Relaxed structures from a DFT study of interstitial Cr in Dy2O3 (Ia-3)

They can include metastable forms and reference structures, such as a clean host or a free molecule. Learned potentials proposed many of the starting structures, and made any amorphous part.

A periodic cell (CrDy64O96, charge +2, atomic moments summing to 3.5 μB), relaxed in r2SCAN:
161
Lattice="-10.5989 -10.5989 0 -10.5989 0 -10.5989 0 -10.5989 -10.5989" pbc="T T T"
O -14.869 -14.415 -19.887
O -12.277 -12.037 -19.925
O -17.279 -16.942 -19.718
Dy -13.598 -16.097 -18.595
Cr -13.249 -13.249 -18.548
Dy -12.899 -10.4 -18.501
Dy -16.062 -13.297 -18.273
Dy -10.567 -7.921 -18.186
O -14.416 -11.841 -17.573
O -17.267 -14.896 -17.375
O -9.219 -9.555 -17.378
O -16.946 -19.701 -17.275
O -14.857 -17.407 -17.272
O -14.221 -14.46 -17.172
O -11.628 -12.082 -17.209
O -19.698 -17.266 -16.934
O -12.052 -9.177 -16.888
Dy -13.236 -18.229 -15.885
Dy -15.889 -15.915 -15.883
Dy -18.555 -13.598 -15.882
Dy -10.568 -10.576 -15.856
Dy -7.935 -8.282 -15.895
Dy -13.193 -12.893 -15.745
O -14.405 -19.821 -14.853
O -17.357 -17.243 -14.881
O -14.404 -9.246 -14.896
O -12.098 -14.533 -14.829
O -9.083 -11.962 -14.832
O -11.64 -17.399 -14.531
O -16.913 -14.404 -14.538
O -14.859 -12.09 -14.542
O -9.535 -9.075 -14.507
O -11.636 -6.783 -14.509
O -14.514 -16.933 -14.414
O -19.814 -14.851 -14.401
O -9.233 -14.865 -14.406
O -11.951 -11.643 -14.353
O -6.665 -9.534 -14.4
Dy -15.892 -18.544 -13.589
Dy -10.563 -13.256 -13.561
Dy -2.996 -10.592 -13.268
Dy -12.9 -5.319 -13.26
Dy -18.197 -15.888 -13.248
Dy -12.902 -15.905 -13.229
Dy -13.597 -10.579 -13.237
Dy -8.279 -10.576 -13.234
Dy -10.605 -18.552 -12.908
Dy -15.899 -13.246 -12.901
Dy -5.336 -13.241 -12.936
Dy -10.595 -7.936 -12.89
O -11.984 -20.163 -12.083
O -9.234 -16.963 -12.097
O -14.527 -14.85 -12.101
O -17.282 -11.646 -12.097
O -6.665 -11.632 -12.091
O -11.973 -9.539 -12.106
O -9.242 -6.292 -12.061
O -11.635 -14.407 -11.964
O -20.183 -12.093 -11.959
O -9.55 -12.079 -11.968
O -14.862 -9.115 -11.988
O -4.258 -9.098 -11.966
O -6.357 -6.788 -11.982
O -11.638 -3.808 -11.955
O -17.401 -14.516 -11.653
O -6.816 -14.535 -11.665
O -14.404 -11.97 -11.656
O -3.8 -11.964 -11.668
O -12.093 -17.275 -11.644
O -9.108 -9.205 -11.634
O -12.094 -6.652 -11.601
Dy -13.304 -3.005 -10.753
Dy -10.608 -21.181 -10.614
Dy -7.963 -18.215 -10.602
Dy -15.896 -15.887 -10.599
Dy -10.597 -15.898 -10.594
Dy -13.243 -13.586 -10.597
Dy -18.542 -12.899 -10.615
Dy -7.968 -12.911 -10.617
Dy -15.901 -10.61 -10.6
Dy -10.603 -10.596 -10.596
Dy -5.298 -10.589 -10.597
Dy -13.253 -8.319 -10.613
Dy -2.663 -8.268 -10.612
Dy -7.947 -7.595 -10.595
Dy -10.58 -5.299 -10.592
O -12.096 -11.968 -9.555
O -17.399 -9.231 -9.563
O -6.794 -9.219 -9.559
O -14.445 -6.721 -9.609
O -3.811 -6.657 -9.561
O -9.099 -14.527 -9.55
O -9.114 -3.913 -9.528
O -9.551 -17.395 -9.222
O -14.853 -14.395 -9.232
O -16.958 -12.099 -9.23
O -6.375 -12.092 -9.247
O -11.652 -9.103 -9.226
O -1.042 -9.09 -9.226
O -9.566 -6.779 -9.22
O -11.967 -14.851 -9.104
O -9.235 -11.641 -9.109
O -14.535 -9.567 -9.109
O -3.931 -9.514 -9.08
O -6.677 -6.332 -9.108
O -9.23 -1.002 -9.122
O -12.081 -4.058 -8.925
Dy -10.599 -13.247 -8.289
Dy -15.93 -7.977 -8.311
Dy -5.311 -7.921 -8.288
Dy -10.436 -2.601 -8.224
Dy -8.3 -15.909 -7.955
Dy -7.622 -10.584 -7.968
Dy -2.986 -5.291 -7.952
Dy -18.197 -10.588 -7.944
Dy -12.912 -10.607 -7.946
Dy -8.276 -5.314 -7.93
Dy -10.587 -7.977 -7.61
Dy -5.299 -2.651 -7.61
O -14.53 -11.645 -6.794
O -9.221 -9.566 -6.79
O -11.967 -6.385 -6.819
O -1.364 -6.331 -6.79
O -6.664 -4.258 -6.789
O -9.539 -14.398 -6.668
O -11.645 -12.102 -6.667
O -6.332 -9.119 -6.678
O -4.246 -6.795 -6.673
O -9.523 -3.806 -6.651
O -6.785 -11.985 -6.37
O -12.088 -9.241 -6.338
O -9.104 -6.679 -6.339
O -3.802 -3.93 -6.344
O -6.8 -1.371 -6.348
Dy -10.597 -15.887 -5.298
Dy -13.254 -12.911 -5.301
Dy -15.9 -10.599 -5.304
Dy -10.601 -10.61 -5.299
Dy -5.319 -10.599 -5.306
Dy -7.951 -8.303 -5.303
Dy -2.645 -7.58 -5.285
Dy -10.6 -5.309 -5.301
Dy -5.295 -5.303 -5.302
Dy -7.931 -2.987 -5.281
O -6.79 -6.693 -4.264
O -9.097 -11.981 -4.245
O -1.494 -3.928 -4.242
O -9.542 -9.11 -3.917
O -6.348 -3.819 -3.93
O -4.264 -1.491 -3.935
O -11.971 -11.647 -3.797
O -6.657 -9.606 -3.837
O -3.926 -6.36 -3.792
Dy -10.598 -13.251 -2.998
Dy -5.304 -7.962 -3.008
Dy -8.3 -10.609 -2.651
Dy -7.619 -5.322 -2.665
O -3.947 -4.255 -1.545
O -6.363 -6.823 -1.391
O -9.14 -9.254 -1.018
Dy -5.33 -5.322 -0.042

A periodic cell (CrDy64O96, atomic moments summing to 3.6 μB), relaxed in r2SCAN:
161
Lattice="-10.5989 -10.5989 0 -10.5989 0 -10.5989 0 -10.5989 -10.5989" pbc="T T T"
O -12.157 -12.013 -20.082
O -14.846 -14.396 -19.816
O -17.241 -16.914 -19.696
Dy -13.586 -15.901 -18.535
Dy -12.932 -10.595 -18.507
Dy -15.899 -13.25 -18.194
Dy -10.562 -7.999 -18.048
O -17.276 -14.853 -17.393
O -14.537 -11.645 -17.375
O -16.963 -19.689 -17.295
O -14.845 -17.393 -17.266
O -9.223 -9.606 -17.252
O -11.651 -12.103 -17.241
O -19.694 -17.279 -16.912
O -14.406 -14.529 -16.933
O -12.088 -9.241 -16.885
Dy -13.253 -18.21 -15.903
Dy -15.908 -15.906 -15.901
Dy -18.547 -13.592 -15.894
Dy -13.253 -12.914 -15.883
Dy -15.91 -10.606 -15.884
Dy -7.939 -8.316 -15.867
Dy -10.601 -10.631 -15.839
O -14.417 -19.827 -14.875
O -12.086 -14.531 -14.861
O -14.405 -9.228 -14.858
O -17.392 -17.275 -14.843
O -9.097 -11.986 -14.817
O -11.661 -17.39 -14.54
O -16.945 -14.407 -14.526
O -14.861 -12.097 -14.52
O -9.552 -9.113 -14.481
O -11.639 -6.797 -14.518
O -14.537 -16.949 -14.41
O -19.826 -14.86 -14.405
O -9.221 -14.858 -14.406
O -11.979 -11.673 -14.364
O -6.671 -9.57 -14.4
Dy -15.904 -18.555 -13.598
Dy -10.592 -13.264 -13.58
Dy -12.934 -15.888 -13.265
Dy -3.013 -10.605 -13.272
Dy -18.207 -15.908 -13.247
Dy -13.592 -10.601 -13.245
Dy -8.288 -10.608 -13.224
Dy -12.902 -5.299 -13.248
Dy -10.625 -18.537 -12.946
Dy -15.904 -13.249 -12.907
Dy -5.301 -13.242 -12.916
Dy -10.597 -7.955 -12.895
O -11.991 -20.183 -12.104
O -9.204 -16.935 -12.111
O -14.538 -14.853 -12.097
O -6.667 -11.652 -12.083
O -17.268 -11.648 -12.093
O -11.97 -9.559 -12.09
O -9.223 -6.351 -12.091
O -11.66 -14.395 -11.978
O -20.114 -12.15 -11.999
O -9.551 -12.109 -11.956
O -14.846 -9.101 -11.976
O -4.28 -9.121 -11.984
O -6.342 -6.805 -11.97
O -11.637 -3.793 -11.967
O -12.145 -17.248 -11.683
O -14.39 -11.979 -11.653
O -17.39 -14.543 -11.645
O -6.786 -14.524 -11.643
O -3.795 -11.977 -11.648
O -9.103 -9.236 -11.624
O -12.097 -6.669 -11.643
Dy -10.685 -0.258 -10.656
Dy -7.764 -18.151 -10.605
Dy -10.601 -15.862 -10.639
Dy -13.257 -13.593 -10.599
Dy -18.532 -12.944 -10.585
Dy -7.945 -12.912 -10.59
Dy -15.872 -10.614 -10.596
Dy -10.6 -10.609 -10.594
Dy -5.299 -10.613 -10.589
Dy -13.241 -8.295 -10.598
Dy -2.706 -8.279 -10.628
Dy -7.947 -7.616 -10.595
Dy -15.86 -5.268 -10.598
Dy -10.593 -5.309 -10.594
Dy -5.301 -5.307 -10.598
Dy -13.257 -3.007 -10.594
Cr -10.192 -18.979 -10.128
O -9.103 -14.525 -9.555
O -12.096 -11.98 -9.551
O -17.275 -9.189 -9.612
O -14.386 -6.665 -9.552
O -3.819 -6.674 -9.553
O -6.799 -9.237 -9.55
O -9.098 -3.969 -9.543
O -9.588 -17.322 -9.194
O -14.866 -14.4 -9.231
O -16.964 -12.07 -9.237
O -6.343 -12.104 -9.216
O -11.634 -9.109 -9.225
O -1.166 -9.055 -9.163
O -9.554 -6.813 -9.225
O -11.973 -14.857 -9.116
O -9.228 -11.652 -9.094
O -14.492 -9.556 -9.098
O -3.949 -9.563 -9.1
O -6.672 -6.355 -9.1
O -11.975 -4.279 -9.107
O -9.264 -1.169 -9.119
Dy -10.603 -13.256 -8.291
Dy -15.863 -7.958 -8.283
Dy -5.306 -7.957 -8.284
Dy -10.611 -2.699 -8.246
Dy -18.318 -10.506 -8.05
Dy -2.989 -5.304 -7.953
Dy -8.299 -15.891 -7.937
Dy -12.895 -10.605 -7.947
Dy -7.611 -10.604 -7.945
Dy -8.288 -5.322 -7.943
Dy -10.597 -7.957 -7.605
Dy -5.326 -2.628 -7.622
O -14.532 -11.643 -6.807
O -9.227 -9.563 -6.789
O -11.966 -6.349 -6.797
O -1.377 -6.338 -6.769
O -6.676 -4.247 -6.805
O -9.555 -14.406 -6.668
O -11.643 -12.105 -6.667
O -6.347 -9.11 -6.663
O -4.256 -6.797 -6.674
O -9.547 -3.826 -6.658
O -3.809 -3.924 -6.359
O -6.843 -1.343 -6.392
O -6.799 -11.975 -6.34
O -12.092 -9.232 -6.338
O -9.103 -6.687 -6.337
Dy -13.264 -12.91 -5.309
Dy -15.929 -10.604 -5.338
Dy -10.597 -10.608 -5.297
Dy -7.949 -8.298 -5.294
Dy -2.655 -7.596 -5.289
Dy -10.593 -5.309 -5.294
Dy -5.3 -5.291 -5.315
Dy -0.007 -5.296 -5.292
Dy -7.946 -2.974 -5.312
O -6.789 -6.674 -4.264
O -1.502 -3.93 -4.258
O -9.095 -11.968 -4.249
O -9.555 -9.111 -3.922
O -6.341 -3.793 -3.94
O -4.273 -1.496 -3.946
O -11.977 -11.653 -3.807
O -6.677 -9.555 -3.791
O -3.922 -6.334 -3.811
Dy -10.599 -13.264 -3.014
Dy -5.281 -7.95 -3.009
Dy -7.594 -5.288 -2.667
Dy -8.29 -10.595 -2.634
O -3.919 -4.244 -1.501
O -6.264 -6.75 -1.401
O -9.124 -9.21 -1.028

A periodic cell (CrDy64O96, charge +1, atomic moments summing to 0.8 μB), relaxed in r2SCAN:
161
Lattice="-10.5989 -10.5989 0 -10.5989 0 -10.5989 0 -10.5989 -10.5989" pbc="T T T"
O -12.18 -12.007 -20.02
O -14.721 -14.317 -19.79
O -17.263 -16.922 -19.702
Dy -13.564 -16.014 -18.56
Cr -13.249 -13.249 -18.548
Dy -12.934 -10.484 -18.537
Dy -16.014 -13.26 -18.233
Dy -10.588 -7.944 -18.201
O -14.491 -11.777 -17.48
O -17.281 -14.883 -17.375
O -9.234 -9.575 -17.394
O -16.954 -19.697 -17.277
O -14.846 -17.411 -17.264
O -11.777 -12.18 -17.307
O -14.317 -14.49 -17.076
O -19.71 -17.277 -16.941
O -12.076 -9.217 -16.914
Dy -13.236 -18.221 -15.884
Dy -15.882 -15.9 -15.904
Dy -18.554 -13.596 -15.888
Dy -10.605 -10.615 -15.897
Dy -7.956 -8.294 -15.903
Dy -13.26 -12.934 -15.784
O -14.413 -19.821 -14.862
O -17.378 -17.256 -14.882
O -9.108 -11.978 -14.861
O -14.403 -9.234 -14.874
O -12.092 -14.547 -14.826
O -11.636 -17.405 -14.519
O -16.923 -14.403 -14.534
O -14.883 -12.076 -14.516
O -9.583 -9.119 -14.541
O -11.641 -6.787 -14.52
O -14.519 -16.936 -14.408
O -19.82 -14.856 -14.411
O -9.219 -14.861 -14.392
O -11.964 -11.651 -14.386
O -6.684 -9.543 -14.409
Dy -15.905 -18.541 -13.601
Dy -10.585 -13.261 -13.576
Dy -18.203 -15.894 -13.255
Dy -8.301 -10.593 -13.256
Dy -2.996 -10.584 -13.268
Dy -12.901 -5.31 -13.254
Dy -12.902 -15.913 -13.23
Dy -13.596 -10.589 -13.243
Dy -10.593 -18.555 -12.897
Dy -15.905 -13.245 -12.897
Dy -5.314 -13.236 -12.922
Dy -10.604 -7.943 -12.904
O -11.978 -20.16 -12.089
O -9.214 -16.954 -12.089
O -14.524 -14.85 -12.099
O -17.277 -11.641 -12.087
O -6.679 -11.636 -12.106
O -11.977 -9.543 -12.1
O -9.242 -6.316 -12.079
O -11.636 -14.409 -11.961
O -20.174 -12.094 -11.964
O -9.562 -12.084 -11.976
O -14.856 -9.112 -11.977
O -4.263 -9.092 -11.979
O -6.355 -6.789 -11.984
O -11.614 -3.822 -11.981
O -17.399 -14.52 -11.655
O -3.806 -11.95 -11.672
O -9.109 -9.214 -11.655
O -12.084 -17.275 -11.636
O -6.79 -14.519 -11.636
O -14.4 -11.97 -11.646
O -12.094 -6.664 -11.624
Dy -13.237 -2.965 -10.714
Dy -7.943 -18.203 -10.595
Dy -15.9 -15.89 -10.605
Dy -10.593 -15.9 -10.591
Dy -5.294 -15.882 -10.601
Dy -13.245 -13.59 -10.597
Dy -18.543 -12.901 -10.609
Dy -7.968 -12.902 -10.614
Dy -15.893 -10.604 -10.594
Dy -10.607 -10.593 -10.601
Dy -5.311 -10.587 -10.611
Dy -0.016 -10.597 -10.593
Dy -13.252 -8.301 -10.605
Dy -2.662 -8.276 -10.613
Dy -7.956 -7.597 -10.606
Dy -10.597 -5.294 -10.583
O -9.099 -14.524 -9.551
O -12.098 -11.968 -9.555
O -17.386 -9.221 -9.557
O -6.806 -9.219 -9.562
O -14.421 -6.682 -9.584
O -3.811 -6.661 -9.562
O -9.086 -3.934 -9.546
O -9.543 -17.399 -9.221
O -14.854 -14.4 -9.23
O -16.945 -12.097 -9.228
O -6.372 -12.092 -9.248
O -11.647 -9.099 -9.225
O -1.053 -9.086 -9.233
O -9.561 -6.79 -9.22
O -11.968 -14.854 -9.101
O -9.237 -11.636 -9.111
O -14.527 -9.552 -9.101
O -3.949 -9.526 -9.106
O -6.676 -6.336 -9.114
O -9.216 -1.015 -9.122
O -12.007 -4.122 -9.018
Dy -10.601 -13.245 -8.291
Dy -15.909 -7.955 -8.297
Dy -5.314 -7.93 -8.296
Dy -10.484 -2.638 -8.264
Dy -18.196 -10.592 -7.953
Dy -7.623 -10.585 -7.962
Dy -2.991 -5.298 -7.953
Dy -8.301 -15.905 -7.946
Dy -12.907 -10.601 -7.946
Dy -8.276 -5.314 -7.937
Dy -10.584 -7.968 -7.603
Dy -5.298 -2.653 -7.608
O -14.53 -11.643 -6.798
O -9.222 -9.562 -6.785
O -11.95 -6.372 -6.793
O -1.372 -6.346 -6.798
O -6.661 -4.262 -6.788
O -9.552 -14.4 -6.671
O -11.643 -12.097 -6.668
O -6.337 -9.108 -6.679
O -4.251 -6.799 -6.674
O -9.526 -3.806 -6.65
O -6.812 -11.964 -6.353
O -12.088 -9.237 -6.337
O -9.092 -6.679 -6.337
O -3.801 -3.931 -6.344
O -6.799 -1.374 -6.348
Dy -10.604 -15.893 -5.305
Dy -13.252 -12.907 -5.302
Dy -15.904 -10.597 -5.308
Dy -10.597 -10.607 -5.294
Dy -5.302 -10.605 -5.316
Dy -7.942 -8.301 -5.293
Dy -2.646 -7.598 -5.293
Dy -10.587 -5.311 -5.288
Dy -5.292 -5.305 -5.298
Dy -7.93 -2.996 -5.285
O -1.498 -3.928 -4.253
O -9.098 -11.977 -4.244
O -6.789 -6.684 -4.244
O -9.543 -9.109 -3.915
O -6.336 -3.814 -3.922
O -4.262 -1.489 -3.938
O -11.973 -11.647 -3.8
O -6.657 -9.582 -3.82
O -3.921 -6.355 -3.799
Dy -10.593 -13.252 -3.002
Dy -5.295 -7.956 -2.994
Dy -8.294 -10.604 -2.643
Dy -7.597 -5.306 -2.643
O -3.934 -4.247 -1.513
O -6.316 -6.78 -1.357
O -9.119 -9.241 -1.017

A periodic cell (CrDy64O96, charge +3, atomic moments summing to 2.6 μB), relaxed in r2SCAN:
161
Lattice="-10.5989 -10.5989 0 -10.5989 0 -10.5989 0 -10.5989 -10.5989" pbc="T T T"
O -12.331 -12.044 -19.92
O -14.619 -14.164 -19.751
O -17.256 -16.905 -19.715
Dy -13.543 -16.105 -18.566
Cr -13.248 -13.249 -18.548
Dy -12.953 -10.392 -18.53
Dy -16.105 -13.266 -18.253
Dy -10.575 -7.937 -18.192
O -14.452 -11.877 -17.631
O -17.264 -14.903 -17.373
O -9.24 -9.592 -17.381
O -16.955 -19.687 -17.281
O -14.835 -17.396 -17.272
O -11.877 -12.332 -17.344
O -14.164 -14.452 -17.176
O -19.707 -17.284 -16.938
O -12.073 -9.233 -16.893
Dy -13.228 -18.234 -15.874
Dy -15.91 -15.944 -15.876
Dy -18.559 -13.605 -15.875
Dy -10.576 -10.586 -15.852
Dy -7.948 -8.299 -15.903
Dy -13.266 -12.953 -15.692
O -14.414 -19.818 -14.861
O -17.372 -17.257 -14.888
O -9.109 -11.974 -14.855
O -14.415 -9.24 -14.891
O -12.106 -14.551 -14.807
O -11.635 -17.398 -14.526
O -16.905 -14.415 -14.539
O -14.903 -12.073 -14.532
O -9.588 -9.125 -14.539
O -11.638 -6.789 -14.512
O -14.522 -16.941 -14.409
O -19.812 -14.859 -14.408
O -9.226 -14.862 -14.398
O -11.972 -11.661 -14.4
O -6.686 -9.539 -14.408
Dy -15.902 -18.554 -13.589
Dy -10.575 -13.268 -13.563
Dy -2.988 -10.578 -13.283
Dy -12.892 -5.323 -13.26
Dy -18.198 -15.893 -13.249
Dy -12.91 -15.919 -13.214
Dy -13.604 -10.575 -13.237
Dy -8.289 -10.594 -13.242
Dy -10.594 -18.542 -12.908
Dy -15.911 -13.246 -12.89
Dy -5.323 -13.229 -12.934
Dy -10.604 -7.949 -12.899
O -11.975 -20.155 -12.088
O -9.212 -16.957 -12.089
O -14.53 -14.846 -12.101
O -17.284 -11.638 -12.089
O -6.671 -11.635 -12.099
O -11.981 -9.542 -12.109
O -9.239 -6.31 -12.073
O -11.636 -14.413 -11.957
O -20.19 -12.081 -11.958
O -9.561 -12.083 -11.979
O -14.859 -9.109 -11.985
O -4.263 -9.099 -11.971
O -6.358 -6.79 -11.985
O -11.594 -3.825 -11.965
O -17.408 -14.515 -11.655
O -14.404 -11.966 -11.658
O -3.792 -11.946 -11.69
O -9.108 -9.212 -11.658
O -12.083 -17.278 -11.636
O -6.789 -14.522 -11.642
O -12.081 -6.658 -11.606
Dy -13.23 -2.944 -10.805
Dy -10.587 -21.152 -10.621
Dy -7.949 -18.198 -10.594
Dy -15.897 -15.888 -10.601
Dy -10.596 -15.897 -10.588
Dy -13.244 -13.585 -10.594
Dy -18.536 -12.892 -10.622
Dy -7.983 -12.91 -10.62
Dy -15.894 -10.603 -10.595
Dy -10.609 -10.597 -10.598
Dy -5.307 -10.591 -10.607
Dy -13.25 -8.307 -10.612
Dy -2.669 -8.263 -10.623
Dy -7.943 -7.609 -10.604
Dy -10.552 -5.322 -10.611
O -12.098 -11.965 -9.554
O -17.388 -9.213 -9.56
O -6.799 -9.226 -9.562
O -14.424 -6.665 -9.604
O -3.814 -6.658 -9.562
O -9.096 -14.53 -9.546
O -9.1 -3.926 -9.536
O -6.39 -12.106 -9.252
O -9.542 -17.408 -9.216
O -14.854 -14.398 -9.232
O -16.957 -12.092 -9.232
O -11.651 -9.097 -9.23
O -1.062 -9.1 -9.225
O -9.556 -6.789 -9.223
O -11.965 -14.854 -9.099
O -9.24 -11.636 -9.114
O -14.531 -9.539 -9.105
O -3.952 -9.508 -9.091
O -6.679 -6.336 -9.114
O -9.233 -0.995 -9.125
O -12.044 -4.021 -8.865
Dy -10.603 -13.244 -8.286
Dy -15.922 -7.961 -8.305
Dy -5.32 -7.915 -8.288
Dy -10.392 -2.632 -8.244
Dy -18.189 -10.586 -7.951
Dy -7.635 -10.575 -7.969
Dy -2.986 -5.295 -7.953
Dy -8.307 -15.911 -7.947
Dy -12.911 -10.603 -7.945
Dy -8.263 -5.323 -7.929
Dy -10.577 -7.983 -7.611
Dy -5.295 -2.653 -7.612
O -14.531 -11.643 -6.799
O -9.219 -9.562 -6.784
O -11.946 -6.39 -6.807
O -1.367 -6.358 -6.793
O -6.658 -4.262 -6.784
O -9.539 -14.405 -6.667
O -11.643 -12.099 -6.666
O -6.342 -9.109 -6.675
O -4.247 -6.801 -6.668
O -9.507 -3.792 -6.646
O -6.798 -11.972 -6.362
O -6.801 -1.368 -6.352
O -12.084 -9.24 -6.336
O -9.099 -6.671 -6.336
O -3.799 -3.932 -6.344
Dy -10.603 -15.894 -5.304
Dy -13.252 -12.911 -5.304
Dy -15.9 -10.6 -5.31
Dy -10.599 -10.609 -5.297
Dy -5.346 -10.576 -5.287
Dy -7.955 -8.289 -5.294
Dy -2.647 -7.59 -5.286
Dy -10.591 -5.307 -5.291
Dy -5.289 -5.301 -5.3
Dy -7.915 -2.988 -5.278
O -9.088 -11.981 -4.243
O -6.79 -6.686 -4.24
O -1.493 -3.932 -4.24
O -9.54 -9.108 -3.913
O -6.336 -3.815 -3.919
O -4.262 -1.485 -3.941
O -11.967 -11.651 -3.797
O -6.658 -9.588 -3.825
O -3.916 -6.356 -3.789
Dy -10.586 -13.251 -3.008
Dy -5.294 -7.949 -2.999
Dy -7.609 -5.304 -2.656
Dy -8.299 -10.604 -2.65
O -3.926 -4.237 -1.498
O -6.31 -6.773 -1.359
O -9.125 -9.24 -1.01
Dy -5.322 -5.312 -0.047

A periodic cell (CrDy64O96, charge +5, atomic moments summing to 0.9 μB), relaxed in r2SCAN:
161
Lattice="-10.5989 -10.5989 0 -10.5989 0 -10.5989 0 -10.5989 -10.5989" pbc="T T T"
O -12.094 -11.952 -20.127
O -14.84 -14.375 -19.821
O -17.252 -16.925 -19.701
Dy -13.612 -15.884 -18.523
Dy -12.898 -10.58 -18.521
Dy -15.898 -13.227 -18.207
Dy -10.591 -7.931 -18.218
O -17.262 -14.829 -17.369
O -14.526 -11.625 -17.38
O -9.222 -9.556 -17.419
O -16.93 -19.703 -17.292
O -14.842 -17.375 -17.271
O -11.637 -12.092 -17.27
O -19.705 -17.254 -16.936
O -14.401 -14.508 -16.935
O -12.088 -9.218 -16.935
Dy -7.953 -8.306 -15.95
Dy -13.249 -18.202 -15.899
Dy -15.851 -15.888 -15.944
Dy -10.647 -15.888 -15.854
Dy -18.573 -13.556 -15.933
Dy -13.249 -12.891 -15.899
Dy -10.594 -10.584 -15.91
O -17.363 -17.296 -14.919
O -12.097 -14.508 -14.863
O -9.09 -11.959 -14.869
O -14.409 -9.218 -14.863
O -14.419 -19.798 -14.842
O -11.655 -17.375 -14.527
O -16.959 -14.4 -14.477
O -14.86 -12.093 -14.528
O -9.559 -9.101 -14.548
O -11.643 -6.788 -14.533
O -14.546 -16.936 -14.374
O -19.84 -14.898 -14.417
O -9.235 -14.829 -14.429
O -11.971 -11.625 -14.417
O -6.674 -9.546 -14.426
Dy -15.889 -18.584 -13.618
Dy -10.599 -13.227 -13.591
Dy -18.166 -15.905 -13.535
Dy -12.885 -15.884 -13.274
Dy -13.599 -10.58 -13.277
Dy -8.275 -10.621 -13.298
Dy -2.99 -10.592 -13.262
Dy -12.925 -5.278 -13.274
Dy -15.845 -13.152 -12.963
Dy -10.731 -8.072 -12.999
Dy -10.6 -18.528 -12.898
Dy -5.303 -13.232 -12.915
O -14.54 -14.795 -12.176
O -11.989 -20.134 -12.084
O -9.244 -16.925 -12.098
O -17.277 -11.676 -12.1
O -6.665 -11.597 -12.081
O -11.988 -9.565 -12.132
O -11.658 -14.374 -11.977
O -20.174 -12.066 -11.962
O -9.544 -12.063 -11.983
O -14.847 -9.091 -11.975
O -4.303 -9.052 -11.943
O -6.552 -6.715 -11.898
O -11.631 -3.847 -11.896
O -9.031 -5.823 -11.773
O -6.79 -14.499 -11.654
O -14.404 -11.952 -11.671
O -9.165 -9.171 -11.737
O -12.047 -6.716 -11.688
O -12.145 -17.239 -11.626
O -3.796 -11.938 -11.636
O -17.569 -14.633 -11.503
Dy -15.579 -15.962 -10.716
Dy -10.629 -21.158 -10.605
Dy -7.949 -18.19 -10.6
Dy -10.593 -15.874 -10.589
Dy -5.305 -15.874 -10.61
Dy -13.213 -13.539 -10.608
Dy -7.949 -12.898 -10.599
Dy -18.548 -12.677 -10.6
Dy -15.868 -10.559 -10.594
Dy -10.628 -10.636 -10.603
Dy -5.27 -10.635 -10.596
Dy -13.277 -8.3 -10.59
Dy -2.621 -8.3 -10.609
Dy -7.948 -7.914 -10.601
Cr -7.952 -5.172 -10.598
Dy -13.285 -2.94 -10.59
Dy -10.921 -5.362 -10.482
O -8.931 -4.033 -9.696
O -12.102 -11.938 -9.563
O -17.384 -9.221 -9.566
O -14.351 -6.64 -9.573
O -9.108 -14.499 -9.545
O -6.733 -9.17 -9.461
O -3.852 -6.716 -9.512
O -6.868 -5.822 -9.427
O -14.866 -14.446 -9.303
O -11.595 -9.051 -9.256
O -9.343 -6.71 -9.304
O -9.549 -17.368 -9.226
O -16.923 -12.067 -9.237
O -6.354 -12.063 -9.216
O -1.051 -9.091 -9.225
O -11.986 -14.814 -9.102
O -9.232 -11.597 -9.119
O -3.91 -9.565 -9.066
O -14.508 -9.535 -9.115
O -9.22 -1.077 -9.1
O -11.958 -4.195 -9.023
Dy -10.594 -13.232 -8.284
Dy -15.897 -7.929 -8.301
Dy -5.167 -8.072 -8.199
Dy -10.652 -2.554 -8.237
Dy -8.278 -15.883 -7.954
Dy -18.178 -10.574 -7.936
Dy -12.908 -10.592 -7.938
Dy -7.623 -10.62 -7.901
Dy -2.974 -5.278 -7.926
Dy -8.331 -5.306 -7.662
Dy -10.608 -7.985 -7.58
Dy -5.289 -2.653 -7.63
O -14.523 -11.648 -6.821
O -9.225 -9.546 -6.774
O -11.951 -6.337 -6.826
O -1.383 -6.34 -6.807
O -6.657 -4.298 -6.782
O -9.556 -14.375 -6.672
O -11.65 -12.074 -6.669
O -6.339 -9.101 -6.65
O -4.255 -6.788 -6.666
O -9.538 -3.801 -6.722
O -12.077 -9.199 -6.357
O -3.796 -3.916 -6.371
O -6.769 -1.389 -6.365
O -6.808 -11.959 -6.33
O -9.135 -6.698 -6.279
Dy -10.628 -15.882 -5.346
Dy -13.249 -12.9 -5.3
Dy -15.887 -10.606 -5.319
Dy -10.609 -10.606 -5.282
Dy -5.305 -10.585 -5.289
Dy -2.65 -7.606 -5.3
Dy -5.27 -5.282 -5.254
Dy -7.924 -2.957 -5.266
Dy -7.944 -8.305 -5.248
O -6.792 -6.655 -4.263
O -9.129 -11.988 -4.236
O -1.503 -3.916 -4.229
O -9.567 -9.104 -3.907
O -6.342 -3.776 -3.928
O -4.248 -1.476 -3.932
O -11.974 -11.648 -3.78
O -6.676 -9.556 -3.78
O -3.916 -6.34 -3.793
Dy -10.609 -13.253 -2.97
Dy -5.306 -7.931 -2.981
Dy -8.319 -10.574 -2.664
Dy -7.62 -5.284 -2.647
O -3.912 -4.215 -1.499
O -6.349 -6.769 -1.375
O -9.114 -9.221 -1.035
